First-principles data

Compound & Symmetry & System & measured & Theory & Cell volume per atom [Å³/atom] \\
\hline
Ba$_2$Si & Pnma & - & - & HSE & 38.6 \\
CaPbTi$_2$O$_6$ & Pm & - & - & r2SCAN+rVV10 & 11.7 \\
BaF$_6$ & Fddd & - & - & r²SCAN & 17.2 \\
RbGeBr$_3$ & Pna2$_1$ & - & volume = 34.80 Å³/atom (diffraction) & r²SCAN & 35.8 \\
SrAg$_2$Tl & Pmma & - & - & r²SCAN & 25.5 \\
BaBiCuS$_3$ & P4/nmm & - & - & GGA-PBE & 24.4 \\
NbWB$_2$ & Amm2 & - & - & r²SCAN & 10.8 \\
MgSn3Te4 & Pm-3m & - & - & r²SCAN & 30.9 \\
AgBe3AlS5 & P3m1 & - & - & r²SCAN & 16.0 \\
SrCu$_4$Ag & Cmmm & - & - & r²SCAN & 16.8 \\
Ti$_2$TcCu & Fm$\bar{3}$m & - & - & r2SCAN+rVV10 & 14.4 \\
Sr3Au2 & R-3 & - & volume = 32.59 Å³/atom (diffraction) & GGA-PBEsol & 31.9 \\
Tl$_4$OBr$_2$ & P2$_1$/m & - & - & r²SCAN & 29.5 \\
normal spinel Mg$_2$SnO$_4$ & - & - & - & r²SCAN & 11.2 \\
HfMoAs$_4$ & Cm & - & - & r2SCAN+rVV10 & 18.2 \\
LiLu2S4 & Fd-3m & - & - & r²SCAN & 23.1 \\
Sr4SiI4 & C2/m & no spin & - & r2SCAN+rVV10 & 40.1 \\
KAlP$_2$O$_7$ & P2$_1$/c & - & volume = 12.34 Å³/atom (diffraction) & r2SCAN+rVV10 & 12.2 \\
NaReN$_2$ & R3m & - & - & r²SCAN & 10.5 \\
MnCoGe & Pnma & - & - & r²SCAN & 13.0 \\
NaCaTaS4 & Pnma & - & - & r2SCAN+rVV10 & 26.2 \\
ikunolite (Bi$_4$S$_3$) & R$\bar{3}$m & - & volume = 27.83 Å³/atom (diffraction) & r2SCAN+rVV10 & 28.5 \\
Ca$_2$(NO$_3$)(OH)$_3$ & P$\bar{6}$2m & - & - & r²SCAN & 9.6 \\
KGeI3 & Cc & - & - & r2SCAN+rVV10 & 37.3 \\
Sn3O2(OH)2 & P-421c & - & - & r2SCAN+rVV10 & 15.3 \\
Sc2Ir & Pnma & - & - & r²SCAN & 19.9 \\
LiAl7 & Fm-3m & - & - & r²SCAN & 16.0 \\
Li$_3$PH(BH$_4$) & Cm & - & - & r²SCAN & 10.6 \\
Rb$_2$CaO$_2$ & Ibam & - & - & r²SCAN & 22.2 \\
Sr$_4$CaO(O$_2$)$_4$ & I4/mmm & - & - & HSE & 14.1 \\
Mg$_2$ZnTeO$_6$ & R3 & - & - & HSE & 10.7 \\
Ca$_2$Pt$_2$Ge & Immm & - & - & r²SCAN & 21.0 \\